First-principles data

We ran HSE06 on Ag3 Hg2 Li1 Se8 Si2 (space group No. 1) and found that its theoretical band gap Eg is 1.2 eV. We ran N12-SX on the (100) surface of Cs2MgSnTe4 (space group I-42m) (13.6 Å film) and found that its theoretical band gap Eg is 2.2 eV. We ran HSE06 on the (010) surface of wolframite-type MgMoO4 (space group P2/c) (5.7 Å film) and found that its VBM depth below vacuum is 8.1 eV. We ran rMS-RPBEl on Fe1 In1 Zr2 (space group No. 123) and found that its magnetic moment is 0.2 Bohr magnetons per atom. When the (0 1 0) B1 Br3 Cl2 Sc4 surface (space group No. 12) (7.2 Å film) is calculated with r2SCAN+SOC, the work function φ is 2.8 eV. We ran LDA+U+SOC on the (100) surface of GdCuOSe (space group P4/nmm) (3.9 Å film) and found that its VBM depth below vacuum is 4.7 eV. We ran HSE06 on Ni2 Te2 Y7 (space group No. 44) and found that its average volume per atom is 27 Å³/atom. When Cr1 Mo1 (space group No. 221) is calculated with MS-PBEl, the density of electronic states g(E) within roughly 0.2 eV on either side of the Fermi level is 0.490 states/eV per atom and the mean Fermi speed is 5.371 10⁵ m/s. When a neutral Ti monovacancy (13-fold site) in Ge2 Pt1 Ti6 (space group No. 189) (27-atom cell, from the pure elements) is calculated with r2SCAN+SOC (remark: doubtful: it includes the strain energy of another functional's geometry), the E_form is 3.1 eV. We ran PBEsol on Ga2 Mn1 O4 (space group No. 12) (remark: not the ground state; doubtful: the gap is so narrow that the bands may be inverted) and found that its conduction-band effective mass is 0.31 m_e. We ran HSE06 on the (1 1 0) O4 Ti1 Zr1 surface (space group No. 109) (7.1 Å film) and found that its theoretical Eg (direct) is 4.317 eV. When bulk O4 Ti1 Zr1 (alloy, Pbcn) is measured, the band gap is 3.65 eV (diffuse reflectance at room temperature). When pseudolyonsite (Cu3V2O8) is calculated with HSEsol (remark: not the ground state), the theoretical ε(lowest unoccupied) − ε(highest occupied) is 2.522 eV and the maximum atom-resolved spin moment is 0.755 Bohr magnetons.